Compound & Space group & Case & Method & Remark & Result & measured \\
\hline
titanium palladium oxide (TiPd$_2$O$_6$) & P-31m & - & RPA@r²SCAN & - & formation energy -1.24 eV/atom & - \\
La$_2$Cu$_2$AlGa$_5$ intermetallic & Amm2 & uniaxial strain ε = -2.4% along [001] & PBEsol & - & volume 18.6 Å³/atom & - \\
tantalum iridium phosphide (Ta$_4$Ir$_5$P$_5$) & I-4 & P = 6 GPa & PBE0-1/3 & - & calculated band gap 2.85 eV & - \\
Ti$_3$Ni$_2$Zn intermetallic & P4/mmm & - & r2SCAN & - & lattice constant a 3.024 Å; lattice constant c 9.179 Å; density 6.455 g/cm³; mean distance to the nearest neighbour 2.607 Å; shortest distance from Ni to its first shell of neighbours 2.583 Å; longest distance from Ni to its first shell of neighbours 3.115 Å & - \\
Pb$_4$SiGe$_3$ & R3m & - & PBEsol & - & density of states within about 0.2 eV of the Fermi level 0.387 states/eV per atom & - \\
ZnAs$_2$F$_{12}$ & P-1 & P = 6 GPa & rev-vdW-DF2 & - & mean electron effective mass 0.72 m_e & - \\
Rb$_4$ZrTiBi$_4$ intermetallic & I222 & - & PBEsol & - & bulk modulus 16 GPa & - \\
C$_4$N$_5$S$_3$ & P-1 & - & rVV10 & - & density of states within about 0.4 eV of the Fermi level 0.185 states/eV per atom & - \\
Ba2BiTaO6 & R-3 & at 3 GPa & PBEsol & - & volume 15.2 Å³/atom & - \\
perovskite AlTi$_3$C & - & - & OFR2 & - & volume 14.3 Å³/atom & - \\
orpiment (As$_2$S$_3$) & - & - & GW (G0W0 from HSE06) & - & calculated band gap 3.00 eV & band gap = 2.5 eV (monoclinic) \\
Ti$_2$MoNi intermetallic & Fm-3m & - & AM05 & - & density of states within about 0.2 eV of the Fermi level 0.533 states/eV per atom; mean Fermi velocity 3.389 10⁵ m/s & - \\
SnSiO$_4$ & Cmmm & - & r2SCAN & - & elastic Debye temperature 753.4 K & - \\
FeLiBr$_2$I$_2$ & C2 & - & HSE06 & - & calculated band gap 2.64 eV & - \\
scandium iron aluminum carbide (Sc$_2$FeAlC) & P4/mmm & P = 6 GPa & HSE06 & - & density of states within about 0.2 eV of the Fermi level 0.313 states/eV per atom & - \\
MnAu$_5$ intermetallic & Cmmm & - & PBEsol & - & net magnetic moment 0.71 μB/atom & - \\
Cu2Sb-type AlMnGe & - & uniaxial strain ε = -1% along [100] & PBEsol & - & density of states within about 0.2 eV of the Fermi level 0.556 states/eV per atom; spin polarisation near the Fermi level -44.00 %; largest spin moment on one atom 1.805 μB; energy relative to the unstrained cell 0.429 meV/atom; uniaxial stress, positive in tension -1.123 GPa & unstrained AlMnGe (P4/nmm): ordered moment = 1.4 μB (powder, for Mn, neutron diffraction) \\
C$_4$H$_4$N$_8$ & P2$_1$/c & P = 0.5 GPa & HSE06+D3 & - & mean electron effective mass 1.63 m_e & - \\
WMoAs2Br2 & P3m1 & +2% biaxial strain in the (0001) plane, other dimensions held & HSE06+D3(BJ) & - & calculated smallest direct gap 1.474 eV & - \\
Li5HF4 & R-3m & +3% biaxial strain in the (0001) plane & DD-RSH-CAM & doubtful: the k-mesh, or the interpolation on it, may be too coarse & calculated band gap 9.07 eV & - \\
S & R-3 & P = 1.5 GPa & HSE06+D3 & doubtful & mean electron effective mass 0.93 m_e & - \\
Co$_9$AgCu$_2$ intermetallic & P-1 & - & PBEsol & - & net magnetic moment 1.24 μB/atom & - \\
antimonselite (Sb$_2$Se$_3$) & - & - & HSE06 & - & calculated smallest direct gap 1.419 eV; median energy of the optical transitions 3.260 eV & smallest direct gap = 1.17 eV (orthorhombic, 298 K) \\
zirconium niobium sulfide (ZrNbS$_4$) & P2/m & - & GFN1-xTB (tight binding) & doubtful: it relaxed to a cell whose proportions differ from the given one's by over 8% & lowest optical phonon at the zone centre (negative if imaginary) 26.23 cm⁻¹ & - \\